sodium oxide (space group P6₃/mmc, hexagonal), at a pressure of 0.5 GPa; PBE; volume 13.5 Å^3/atom; vs experiment: Na2O (Fm-3m) at ambient pressure: volume 14.25 Å³/atom (diffraction)
cubic germanium telluride; HSE06 (remark: doubtful: the step to a band edge, which was taken from another method's bands, may not hold here); computed minimum direct band gap 0.311 eV
LiAsF6 (space group R-3); GW (G₀W₀@PBE); computed minimum direct band gap 9.970 eV
BaSnZr₂O₆ (space group Pmm2, orthorhombic); r2SCAN; me* 0.80 m0
HfZr₃O₈ (space group Pmm2, orthorhombic), (001)-plane biaxial strain: +3%; PBE; ⟨σ∥⟩ (tension positive) 14.77 GPa
brookite TiO2 (space group Pbca); r2SCAN (remark: doubtful: it includes the strain energy of another functional's geometry); E − E_anatase 4.75 meV per atom
Ba₂SnTiO₆ (space group Fm-3m, cubic), (001)-plane biaxial strain: -2%; PET-OMAD-S (machine-learned potential); volume 12.9 Å^3/atom
InB₂N₃ (space group P3m1, trigonal); PET-OMat-S (machine-learned potential); elastic constant C44 103.6 GPa; Hill-averaged Poisson ratio 0.300; aggregate compressional wave velocity VP 7.852 km/s; speed of sound (shear waves, polycrystal) 4.197 km/s; Debye temperature from elastic constants 673.4 K
AlTaC₂ (space group P6₃mc, hexagonal); PET-OMat-S (machine-learned potential); ΔHf -0.03 eV per atom
GaAlNP (space group P3m1, trigonal), (0001)-plane biaxial strain: -2%; PBEsol; frequency of the lowest Γ-point optical mode (negative values denote imaginary frequencies) 116.0 cm⁻¹
niobium disulfide (space group P6₃/mmc, hexagonal), in the NbSe₂ lattice; rVV10; elastic constant C33 8.51 GPa; elastic constant C44 4.11 GPa; Hill-averaged Poisson ratio 0.210
rock-salt silver fluoride (space group Fm-3m, cubic), (110)-plane biaxial strain: +0.5%; PBEsol; average band velocity magnitude at EF 2.148 10⁵ m/s; E(ε) − E(0) -0.052 meV per atom; ⟨σ∥⟩ (tension positive) -0.114 GPa
TbYNi₄ (space group F-43m, cubic), (001)-plane biaxial strain: +1%; PBEsol; volume 14.7 Å^3/atom
Li₂Fe₂SeO₆ (space group C2/m, monoclinic); r2SCAN; magnetic moment 0.00 μB/atom
GeSiO4 (space group Pnc2); HSE06@PBE; computed band gap 5.32 eV
VZn₃ (space group Pm-3m, cubic); PBEsol; unit-cell parameter a 3.765 Å; density 7.685 g/cc; average distance from each atom to its closest neighbor 2.663 Å; vs experiment: a = 3.848 Å (diffraction)
SnGe₂SiO₈ (space group Pm, monoclinic), -4.5% uniaxial deformation along [010]; MACE-MPA-0 (machine-learned potential); volume 9.8 Å^3/atom
InNbO₂S₂ (space group Cmmm, orthorhombic); AM05; near-Fermi-level density of states (DOS, window half-width ≈ 0.2 eV) 0.261 states/eV per atom
Zn₃SSeTe (space group P3m1, trigonal), (0001)-plane biaxial strain: +1.5%; LDA (remark: doubtful: the gap is so narrow that the bands may be inverted); harmonic mean of the directional hole effective masses 0.153 m0
h-boron nitride, (0001)-plane biaxial strain: +2%, cell clamped out of plane; LDA (remark: doubtful); harmonic mean of the directional hole effective masses 0.920 m0
gallium selenide, 2D slab, uniaxial strain of -0.8% parallel to the shortest primitive vector; PET-MAD-S 1.6+D3(BJ) (machine-learned potential); E(ε) − E(0) 0.459 meV per atom; 2D uniaxial stress σ (positive in tension) -0.614 N/m
Al₂ScInN₄ (space group P2/m, monoclinic), under uniaxial strain of +2.4% in the [001] direction, other dimensions fixed; r2SCAN; E(ε) − E(0) 8.356 meV per atom; uniaxial tensile stress (negative in compression) 11.15 GPa
CoNiCuAl₃ (space group P3m1, trigonal); EAM (force field) (remark: without LO-TO splitting); highest-frequency Γ mode without LO–TO splitting 296 cm⁻¹
LiBeAs (space group P4/nmm, tetragonal), -2% uniaxial deformation along [100]; PBEsol; computed minimum direct band gap 1.140 eV